Computed values

Task: estimate the vdW-DF-cx result for B2 AlFe.
Answer: B_0 187 GPa
Experimentally, AlFe (Pm-3m) has a bulk modulus of 152 GPa (B2).

Task: estimate the AM05 result for α-Sn.
Answer: B_0 40 GPa
Experiment gives Sn (Fd-3m) a bulk modulus of 42.6 GPa (α (diamond cubic)).

Q: What does PBEsol, Reuss's bound, as under hydrostatic pressure give for 1T-VSe2 (space group P-3m1)?
A: The B_0 is 26 GPa.
Measurements on it find a bulk modulus of 46.5 GPa (1T trigonal, 300 K, high-pressure powder x-ray diffraction).

Task: estimate the HSE06+D3 result for tetragonal Be12Ti.
Answer: B_0 143 GPa
When it is measured, the bulk modulus is 136 GPa (ceramic, ultrasonic velocity).

Q: What does PBE+U give for gadolinium orthoferrite (FeGdO3)?
A: The B_0 is 168 GPa.
In experiments on it, the bulk modulus is 182 GPa (FeGdO3-type perovskite, isothermal, from high-pressure compression).

Q: What does DFT-PBEsol give for orthorhombic GaLaO3?
A: The B_0 is 172 GPa.
As measured, it has a bulk modulus of 165 GPa (second-order Birch-Murnaghan fit to published V-P data).

Q: What does AM05 give for ZnO?
A: The B_0 is 140 GPa.
In the lab, ZnO (P63mc) shows a bulk modulus of 142.6 GPa (wurtzite).

Task: estimate the vdW-DF2 result for Sn3Ce (space group Pm-3m).
Answer: B_0 40 GPa
In the lab, it shows a bulk modulus of 54 GPa.

Task: estimate the revPBE result for rock salt YbP.
Answer: B_0 62 GPa
Experimentally, YbP (Fm-3m) has a bulk modulus of 104 GPa (295 K, synchrotron powder X-ray diffraction under pressure).

Q: What does DFT-r2SCAN give for 2H-SnS2 (space group P-3m1)?
A: The B_0 is 25 GPa.
Measurements on SnS2 (P-3m1) find a bulk modulus of 27.9 GPa.

Task: estimate the AM05, Reuss's bound, as under hydrostatic pressure result for alpha-BeH2.
Answer: B_0 22 GPa

Task: estimate the DFT-PBEsol result for wurtzite BeO (space group P63mc).
Answer: B_0 218 GPa
When it is measured, the bulk modulus is 220.1 GPa (adiabatic).

Task: estimate the DFT-HSE06 result for dolomite (CaMgC2O6).
Answer: B_0 95 GPa
Experimentally, CaMgC2O6 (R-3) has a bulk modulus of 94.9 GPa (dolomite, single crystal, 298 K, adiabatic).

Task: estimate the r2SCANh, Reuss's bound, as under hydrostatic pressure result for triclinic WCuO4.
Answer: B_0 92 GPa
When WCuO4 (P-1) is measured, the bulk modulus is 139 GPa.

Task: estimate the BLYP, Reuss's bound, as under hydrostatic pressure result for Mg48Si34O147H62 (space group Pm).
Answer: B_0 42 GPa

Task: estimate the DFT-PBEsol result for B2 AlNi (space group Pm-3m).
Answer: B_0 174 GPa
When AlNi (Pm-3m) is measured, the bulk modulus is 166 GPa.

Q: What does PBE0 give for chalcopyrite InCuSe2 (space group I-42d)?
A: The B_0 is 58 GPa.
When InCuSe2 (I-42d) is measured, the bulk modulus is 75 GPa.

Q: What does r2SCAN+D4 give for MnBi2Te4 (space group R-3m)?
A: The B_0 is 30 GPa.

Task: estimate the PBE+D3, Reuss's bound, as under hydrostatic pressure result for gillespite (FeBaSi4O10) (remark: D3 may have made this false).
Answer: B_0 80 GPa
Experiment gives FeBaSi4O10 (P4/ncc) a bulk modulus of 62 GPa (gillespite I (tetragonal), single crystal, isothermal, static compression).

Q: What does LDA, Reuss's bound, as under hydrostatic pressure give for orthorhombic PbCsBr3 (remark: it relaxed far from the starting structure)?
A: The B_0 is 17 GPa.
When PbCsBr3 (Pnma) is measured, the bulk modulus is 15.5 GPa.

Task: estimate the BLYP result for Eu (space group Im-3m).
Answer: B_0 13 GPa
As measured, Eu (bcc, Im-3m) has a bulk modulus of 8.3 GPa (300 K).

Q: What does DFT-HSE06 give for Na (space group Im-3m)?
A: The B_0 is 8 GPa.
Experiment gives it a bulk modulus of 6.42 GPa.

Q: What does PBE0 give for fluorite-type In2Au?
A: The B_0 is 60 GPa.

Q: What does DFT-PBEsol give for CaTi2O4-type Cr2MgO4?
A: The B_0 is 201 GPa.
Experimentally, it has a bulk modulus of 185.4 GPa (with its pressure derivative fixed at 4, by x-ray diffraction under pressure).